Crystal & Symmetry & System & Theory & Remark & Result & experiment \\
\hline
In3AlN4 & P3m1 & - & PBEsol & - & GH 61.24 GPa; modulus of elasticity (Hill average) 161.4 GPa; C11 229.3 GPa; C12 107.0 GPa; C13 95.74 GPa & - \\
antifluorite magnesium stannide & Fm-3m, No. 225 & - & PBE+D3 & - & GH 24.22 GPa; modulus of elasticity (Hill average) 61.11 GPa; C11 69.84 GPa; C12 29.16 GPa; C44 27.21 GPa; polycrystalline Poisson's ratio ν (Hill average) 0.262 & shear modulus = 34.2 GPa (single crystal, isotropic average of measured single-crystal elastic constants), C11 = 82.4 GPa, C12 = 20.8 GPa, C44 = 36.6 GPa (300 K) \\
Ba2FeTaO6 (barium iron tantalate) & P4/mmm, No. 123 & - & MACE-MPA-0 (machine-learned potential) & not the ground state & GH 80.89 GPa; modulus of elasticity (Hill average) 203.8 GPa; C11 271.9 GPa; C12 95.58 GPa; C13 92.93 GPa; C33 186.1 GPa & - \\
La2MnFeO6 & Fm-3m, No. 225 & - & PET-OMat-S (machine-learned potential) & - & GH 53.63 GPa; modulus of elasticity (Hill average) 138.9 GPa; C11 147.8 GPa; C12 95.83 GPa; C44 86.70 GPa; polycrystalline Poisson's ratio ν (Hill average) 0.295 & - \\
IrNi3Si4 & Pm, No. 6 & - & PET-OMat-S (machine-learned potential) & - & GH 74.07 GPa; modulus of elasticity (Hill average) 194.8 GPa & - \\
TiV & R-3m, No. 166 & - & MEAM (force field) & - & GH 25.04 GPa; modulus of elasticity (Hill average) 69.78 GPa; energy difference ΔE with respect to the P-6m2 phase 37.47 meV/atom; polycrystalline Poisson's ratio ν (Hill average) 0.394; polycrystalline longitudinal elastic wave velocity vl 5.337 km s⁻¹; vt (polycrystal) 2.236 km s⁻¹ & - \\
Na (sodium) & Im-3m, No. 229 & - & PET-MAD-S 1.6 (machine-learned potential) & - & GH 3.40 GPa; modulus of elasticity (Hill average) 9.02 GPa; C11 10.63 GPa; C12 7.75 GPa; C44 5.95 GPa; polycrystalline Poisson's ratio ν (Hill average) 0.327 & shear modulus = 2.53 GPa (bcc, 298 K), Young's modulus = 6.8 GPa (bcc), C11 = 7.3 GPa (300 K), C12 = 6.2 GPa (bcc, 298 K), C44 = 4.19 GPa (single crystal, 299 K, adiabatic), Poisson's ratio = 0.34 \\
LaH2F & P6/mmm, No. 191 & - & r2SCAN & - & GH 23.22 GPa; modulus of elasticity (Hill average) 61.46 GPa; C11 107.7 GPa; C12 27.78 GPa; C13 9.64 GPa & - \\
ordered Sn0.25Si0.75O2 & Pmmm, No. 47 & - & MACE-MPA-0 (machine-learned potential) & - & GH 154.0 GPa; modulus of elasticity (Hill average) 382.0 GPa & - \\
YAlN2 & P-6m2, No. 187 & - & SevenNet-l3i5+D3(BJ) (machine-learned potential) & - & GH 46.00 GPa; modulus of elasticity (Hill average) 125.3 GPa; C11 196.6 GPa; C12 163.3 GPa; C13 98.11 GPa; C33 246.7 GPa & - \\
diamond-cubic Ge & Fd-3m & at 1.5 GPa & Tersoff (force field) & - & GH 59.30 GPa; modulus of elasticity (Hill average) 143.4 GPa; C11 145.9 GPa; C12 50.46 GPa; C44 68.58 GPa; polycrystalline Poisson's ratio ν (Hill average) 0.209 & Ge (Fd-3m) at ambient pressure: shear modulus = 55.7 GPa (isotropic average), Young's modulus = 130 GPa, C11 = 129 GPa (single crystal, 300 K), C44 = 66.66 GPa (single crystal, 298 K), Poisson's ratio = 0.207 (isotropic average of measured elastic constants); Ge (diamond, Fd-3m) at ambient pressure: C12 = 48.3 GPa (300 K) \\
Al5BSb6 & P3m1, No. 156 & - & MACE-MPA-0 (machine-learned potential) & - & GH 24.87 GPa; modulus of elasticity (Hill average) 65.21 GPa; C11 89.90 GPa; C12 42.43 GPa; C13 36.43 GPa; C33 108.0 GPa & - \\